When TiCoAs (titanium cobalt arsenide) (Pnma, No. 62) is calculated with r2SCAN meta-GGA, the bulk elastic modulus is 194 GPa.

We ran r²SCAN+rVV10 on ilmenite-type magnesium metagermanate (R$\bar{3}$, No. 148) and found that its bulk elastic modulus is 192 GPa. When it is measured, the bulk modulus is 180 GPa (single crystal, high-pressure single-crystal X-ray diffraction).

We ran r2SCAN meta-GGA on ZnGe$_8$N$_{10}$ (R$\bar{3}$, No. 148) and found that its bulk elastic modulus is 40 GPa.

We ran r²SCAN+rVV10 on NaMgAl2SbTe3 (Cm) and found that its bulk elastic modulus is 38 GPa.